Computed values

Formula & Space group & System & Functional & Remark & Result & measured \\
\hline
pyroxene-type BiGaO$_{3}$ & - & +1.5% biaxial (010) strain at constant perpendicular cell length & B1WC & - & calculated smallest valence-to-conduction band gap at the same k-point 3.088 eV & - \\
AgHg2BTe4 & I-4 & - & HSE & - & calculated smallest valence-to-conduction band gap at the same k-point 0.552 eV; hole conductivity effective mass (directional harmonic mean) 0.126 m_0 & - \\
LiZrRuAs & F-43m, cubic & cell parameters taken from LiZrRuSb & MN12-SX & - & calculated smallest valence-to-conduction band gap at the same k-point 1.122 eV & - \\
LiTaOsPb & F-43m, cubic & - & MS2 & - & calculated smallest valence-to-conduction band gap at the same k-point 1.472 eV & - \\
GeSe & R-3m, rhombohedral & +2.4% shear deformation between [1-100] and [11-20] & HSE & doubtful: the gap is so narrow that the bands may be crossed or inverted & calculated smallest valence-to-conduction band gap at the same k-point 0.371 eV & unstrained GeSe (Pnma): smallest direct gap = 1.15 eV (single crystal, room-temperature absorption) \\
CsNaK$_{2}$I$_{4}$ & P2/m, monoclinic & - & HISS & - & calculated smallest valence-to-conduction band gap at the same k-point 4.938 eV; hole conductivity effective mass (directional harmonic mean) 1.098 m_0; modulus of rigidity (Hill average) 5.69 GPa; Young's modulus E in the Hill approximation 14.66 GPa; Poisson's ratio (Voigt–Reuss–Hill average) 0.288; polycrystalline longitudinal sound velocity 2.389 km/s & - \\
SrZnOTe & P6$_{3}$mc, hexagonal & +1.5% biaxial (10-10) strain at constant perpendicular cell length & HSE & - & calculated smallest valence-to-conduction band gap at the same k-point 2.716 eV & - \\
FrKBr$_{2}$ & R-3m, rhombohedral & cell parameters taken from FrKCl$_{2}$ & GGA-PBEsol & - & calculated smallest valence-to-conduction band gap at the same k-point 4.149 eV & - \\
PbCd$_{4}$SeTe$_{4}$ & R3m, rhombohedral & - & HSE & - & calculated smallest valence-to-conduction band gap at the same k-point 1.220 eV & - \\
wurtzite GaP & P6$_{3}$mc, hexagonal & - & QSGW & - & calculated smallest valence-to-conduction band gap at the same k-point 2.630 eV & GaP (P63mc): band gap = 2.19 eV (nanostructure, film, 10 K, photoluminescence excitation) \\
half-Heusler TiPtGe & - & +3% biaxial (110) strain at constant perpendicular cell length & N12-SX & - & calculated smallest valence-to-conduction band gap at the same k-point 2.362 eV & - \\
Sn$_{4}$S$_{7}$Se & R3m, rhombohedral & at 6 GPa & r²SCAN & - & calculated smallest valence-to-conduction band gap at the same k-point 1.112 eV & - \\
Cu2InGaS4 & I-4 & +5.4% shear strain between [001] and [110] & HISS & - & calculated smallest valence-to-conduction band gap at the same k-point 2.288 eV; total energy per atom referenced to zero strain 8.666 meV per atom; shear stress τ 2.574 GPa & - \\
SrMg$_{2}$TeO$_{6}$ & R-3, rhombohedral & at 10 GPa & QSGW & - & calculated smallest valence-to-conduction band gap at the same k-point 8.034 eV & - \\
Cs3Au2Br & Immm & - & GGA-PBEsol & - & calculated smallest valence-to-conduction band gap at the same k-point 2.652 eV & - \\
K$_{2}$BaCdBiSb & I2$_{1}$2$_{1}$2$_{1}$, orthorhombic & - & PBE0 & - & calculated smallest valence-to-conduction band gap at the same k-point 1.351 eV & - \\
KNaMg$_{2}$Sn$_{4}$O$_{10}$F$_{2}$ & C2/m, monoclinic & - & HSE & - & calculated smallest valence-to-conduction band gap at the same k-point 3.756 eV & - \\
Mg$_{2}$CdO$_{3}$ & Immm, orthorhombic & - & HSE & - & calculated smallest valence-to-conduction band gap at the same k-point 4.156 eV & - \\
Li$_{3}$PTe$_{4}$ & I-42m, tetragonal & - & HISS & - & calculated smallest valence-to-conduction band gap at the same k-point 2.196 eV & - \\
Sn$_{7}$STe$_{6}$ & R-3m, rhombohedral & - & HSE & doubtful: the gap is so narrow that the bands may be crossed or inverted & calculated smallest valence-to-conduction band gap at the same k-point 0.151 eV & - \\
Ga$_{2}$Al$_{2}$P$_{3}$Sb & R3m, rhombohedral & +2.25% shear deformation between [0001] and [1-100] & evGW@r2SCAN & - & calculated smallest valence-to-conduction band gap at the same k-point 1.363 eV & - \\
Sr$_{2}$AuP & R-3m, rhombohedral & - & GGA-PBEsol & - & calculated smallest valence-to-conduction band gap at the same k-point 0.410 eV & - \\
PbZn$_{4}$Te$_{2}$Se$_{3}$ & Cm, monoclinic & - & HSE & - & calculated smallest valence-to-conduction band gap at the same k-point 2.331 eV; hole conductivity effective mass (directional harmonic mean) 0.809 m_0 & - \\
BaWSe$_{4}$ & I4$_{1}$/amd, tetragonal & (001) in-plane biaxial strain of +1% & DD-RSH-CAM & - & calculated smallest valence-to-conduction band gap at the same k-point 2.332 eV & - \\